formula & symmetry & system & method & remark & result & experimental value \\
\hline
Ga$_2$In$_3$MgO$_8$ & #44 & - & DFT-LDA & doubtful: it includes the strain energy of another functional's geometry & formation energy -2.05 eV per atom & - \\
Zn$_8$IrMg$_3$ & #156 & - & r2SCAN+SOC & - & density of states within about 0.4 eV of the Fermi level 0.258 states/eV per atom & - \\
Ga7AlP7As & Cm & Sb substituting for P (site 1 of 7), 1 in 14 & MS-PBEl & doubtful: it includes the strain energy of another functional's geometry & substitution energy 1.13 eV & - \\
ScNaRb$_2$Br$_6$ & #87 & neutral H at an interstitial site, 30-site supercell & GAM & doubtful: differences from other cells or methods may come from unequal k-meshes, smearings or other settings & largest spin moment on one atom 0.336 μB & - \\
PdTe & #166 & neutral Te vacancy, 28-site supercell & r²SCAN & - & density of states within about 0.4 eV of the Fermi level 0.502 states/eV per atom & - \\
ScYTe & #129 & (100) surface plane, 10.5 Å thick layer & GGA-PBEsol & - & work function 3.33 eV & - \\
GaNi$_8$Pt$_2$ & #12 & (110) surface plane, 6.9 Å thick layer & r²SCAN & - & surface energy 2.39 J/m² & - \\
BaAu2GaSi & P4/nmm & - & r2SCAN+SOC & - & calculated band gap 0.00 eV & - \\
SrMg2In9 & P4/mmm & Li substituting for Mg, 1 in 8 & r²SCAN & - & mean distance from the doped site to its 12 nearest neighbours 3.234 Å; change in volume per atom -0.311 % & - \\
ordered In$_{0.125}$Ga$_{0.375}$Al$_{0.5}$As & #6 & neutral As-on-Ga antisite defect (site 1 of 3), 32-atom host supercell, chemical potentials taken from the elemental phases & r2SCAN+SOC & doubtful: it includes the strain energy of another functional's geometry & formation energy 2.17 eV & - \\
In$_8$Au & #139 & (100) surface plane, 9.8 Å thick layer & r²SCAN & doubtful: the cells may differ in a second way, such as a distortion that only some of them made, so their differences needn't come from the stated change & surface energy 0.34 J/m² & - \\
Hf$_3$Ba$_2$O$_8$ & #12 & O-site P (site 1 of 3), 1 in every 16 substituted & vdW-DF & doubtful: it includes the strain energy of another functional's geometry & substitution energy 6.48 eV & - \\
ordered In$_{0.8}$Al$_{0.2}$As$_{0.2}$Sb$_{0.8}$ & #44 & Sb-site Ge (site 2 of 4), 1 in every 12 substituted & GGA-PBEsol & - & substitution energy 0.71 eV & - \\
Ru2RhCo3 & P3m1 & - & GGA-PBEsol & - & lattice constant a 2.621 Å; lattice constant c 12.19 Å; density 11.03 g/cm³; mean distance to the nearest neighbour 2.493 Å; shortest distance between two atoms 2.415 Å & - \\
Ga$_3$Cu$_{11}$ & #6 & neutral Cu vacancy (site 4 of 6), 28-site supercell & HSE & - & density of states within about 0.4 eV of the Fermi level 0.244 states/eV per atom & - \\
epsilon-Cu3Sn & Pmmn & - & r²SCAN & - & density of states within about 0.2 eV of the Fermi level 0.257 states/eV per atom & - \\
ZnPS$_3$ & #148 & freestanding sheet, N = 2 layers & BEEF-vdW & - & ionization energy 6.49 eV & - \\
InPd$_2$Th$_2$ & #127 & neutral Th-on-In antisite defect, 30-site supercell & r2SCAN+SOC & - & density of states within about 0.4 eV of the Fermi level 0.734 states/eV per atom & - \\
Cu$_2$NiLa & #160 & - & GGA-PBEsol & - & bulk modulus 91 GPa & - \\
ordered In$_{0.25}$Ga$_{0.75}$As$_{0.5}$Sb$_{0.5}$ & #25 & neutral Sb vacancy (next to 2 Ga and 2 In), 32-site supercell & r²SCAN & - & mean outward shift of the defect site's first shell of neighbours -0.269 Å; largest shift of a host atom 0.639 Å & - \\
CeS$_2$ & #129 & S-site I (8-fold site), 1 in every 16 substituted & optB86b-vdW & doubtful: the cells may be in different spin or electronic states, so their differences needn't come from the stated change & net spin moment of the cell 2.412 μB & - \\
InTi & #51 & (001) surface plane, 10.2 Å thick layer & r²SCAN & - & mean distance to the nearest neighbour 2.942 Å; distance between the film's outermost nuclei 8.645 Å; shortest distance between two atoms 2.910 Å & - \\
CuInS2 & Pnma & - & PET-OMat-S (machine-learned potential) & - & volume 20.1 Å³ per atom & CuInS2 (I-42d): volume = 21.22 Å³/atom (diffraction) \\
VAlO$_4$ & #30 & O-site Br (next to 2 Al and 1 V), 1 in every 16 substituted & r²SCAN & - & substitution energy 4.45 eV & - \\
AlPt$_4$Sc$_2$Si$_3$ & #115 & - & r2SCAN+SOC & - & density of states within about 0.4 eV of the Fermi level 0.477 states/eV per atom & - \\
SnPb$_2$SeTe$_2$ & #1 & neutral Se vacancy (next to 3 Pb and 3 Sn), 24-site supercell & HSE & - & calculated widest gap near the Fermi level 0.265 eV; calculated gap between filled and empty levels 0.265 eV & - \\
CuYCaTe$_3$ & #11 & (010) surface plane, 6.3 Å thick layer & HSE & - & surface energy 0.69 J/m² & - \\
Hf3VS2Se6 & Cm & - & rVV10 & - & density of states within about 0.4 eV of the Fermi level 0.376 states/eV per atom; spin polarisation near the Fermi level 67.57 %; largest spin moment on one atom 1.235 μB & - \\
NiPtCo$_2$Fe$_6$ & #99 & - & EAM (force field) & doubtful: it relaxed to a cell whose proportions differ from the given one's by over 8% & elastic constant C44 121.5 GPa; Poisson's ratio (Hill average) 0.331 & - \\
Al2In2PAsSb2 & Amm2 & - & PET-OMat-S (machine-learned potential) & - & volume 28.8 Å³ per atom & - \\
chalcopyrite CdSiAs2 & I-42d & Se substituting for Cd, 1 in 10 & HSE & - & calculated widest gap near the Fermi level 1.438 eV; calculated gap between filled and empty levels 1.438 eV & undoped CdSiAs2 (chalcopyrite, I-42d): band gap = 1.55 eV (298 K, direct) \\
Al$_5$Co$_2$ & #166 & (11$\bar{2}$0) surface plane, 6.9 Å thick layer & PBEsol+DMFT & - & largest lasting moment of a d shell in the paramagnet 0.862 μB; largest instantaneous moment of a d shell 1.504 μB; mass enhancement of the quasiparticles 2.219 & - \\